DFT results

F in No. 64 (under 8 GPa pressure) was studied in HSE06+D3, where its calculated smallest direct gap equals 6.144 eV.
Within r2SCAN, Cs₃Cu₂I in No. 123 (remark: doubtful: the gap is so narrow that the bands may be crossed or inverted) is found to have a calculated smallest direct gap of 0.947 eV.
Measurements on BP (F-43m) find a smallest direct gap of 4.25 eV (film, photo- and electroreflectance). BP in P63/mmc (+1.5% biaxial strain in the (0001) plane) was studied in r2SCAN, where its calculated smallest direct gap equals 1.102 eV.
NbOBr₃ in No. 39 was studied in r2SCAN, where its calculated smallest direct gap equals 2.234 eV.
In experiments on unstrained InGaS3 (P61), the band gap is 2.73 eV (imaging spectroscopic ellipsometry). InGaS₃ in No. 36 (+1% axial strain in the [001] direction) was studied in HSE12, where its calculated smallest direct gap equals 3.197 eV.
RbMgAuTe₂ in No. 119 (same cell size and shape as RbMgAgTe₂) was studied in AM05, where its calculated smallest direct gap equals 0.856 eV.
Bi₂Ge₂O₇ in No. 227 (+1.2% axial strain in the [001] direction) was studied in DD-r2SCANH, where its calculated smallest direct gap equals 4.821 eV.
Within HSE06, FrAgSnCl₂F₄ in No. 5 ((001) biaxial strain, ε = +0.8%) is found to have a calculated smallest direct gap of 4.387 eV.